Computed values

Formula & Symmetry & Case & Functional & Remark & Result & lab value \\
\hline
rhombohedral RbLi2BiBr6 & R-3 & - & r2SCAN+D4 & - & electron band mass 0.88 m0 & - \\
Li2BaTiO4 & I-42m & - & DD-r2SCANH & - & calculated minimum direct energy gap 7.664 eV & - \\
monoclinic SrCaYAgSe4 & P2/m & (001) in-plane biaxial strain of -0.8% & r²SCAN & - & atomic volume 26.1 Å³/atom & - \\
La2CN2O2 & P-3m1 & - & TM & doubtful & electron band mass 1.30 m0 & - \\
tetragonal MgCdSSe & P4/mmm & - & PET-MAD-S 1.6 (machine-learned potential) & without LO-TO splitting & top zone-centre optical mode 236 cm^-1 & - \\
tetragonal K2CdSnS4 & I-42m & (110) in-plane biaxial strain of +0.5% & PET-MAD-S 1.6 (machine-learned potential) & - & strain energy Es 0.221 meV per atom; avg. in-plane stress (+ = tension) 0.300 GPa & - \\
cubic Zn3CdS4 & P-43m & - & LDA & doubtful: it includes the strain energy of another functional's geometry & ΔE_mix vs. F-43m ZnS and F-43m CdS 15.29 meV per atom & - \\
orthorhombic Mg4ZnO5 & Immm & - & PET-OMAD-S (machine-learned potential) & - & lowest ω_opt(Γ) (< 0 if imaginary) 143.7 cm^-1; lattice thermal conductivity at 300 K, averaged over x, y and z 15.56 W/m·K; lattice thermal conductivity (κxx + κyy + κzz)/3 at 300 K with one isotope per element 16.18 W/m·K & - \\
tetragonal Sc3Au2Cu & P4/mmm & - & LDA & - & heat of formation -0.65 eV/atom & - \\
tetragonal ZrPdAg & P4/nmm & - & EAM (force field) & - & lowest ω_opt(Γ) (< 0 if imaginary) 82.81 cm^-1 & - \\
tetragonal TaSi & I4_1md & - & r²SCAN & - & electronic density of states near the Fermi level (within about 0.2 eV) 0.791 states/eV per atom; Fermi-surface average of vF 2.468 10⁵ m/s & - \\
tetragonal BeHg4Se5 & I-4 & (001) in-plane biaxial strain of -2% & GGA-PBEsol & - & atomic volume 25.4 Å³/atom & - \\
B20 NiSi & - & -2.4% uniaxial strain parallel to [111] & HSE & - & atomic volume 11.0 Å³/atom & unstrained NiSi (Pnma): volume 12.15 Å³/atom (diffraction) \\
hexagonal Y3AgAl5 & P-62m & - & r²SCAN & - & heat of formation -0.54 eV/atom & - \\
AlB2 & P6/mmm & +1.2% uniaxial strain along [11-20] & HSE & - & calculated band gap Eg 0.00 eV & - \\
trigonal Pd4TeSe7 & P3m1 & - & PET-OMAD-S (machine-learned potential) & - & bulk modulus B0 71 GPa & - \\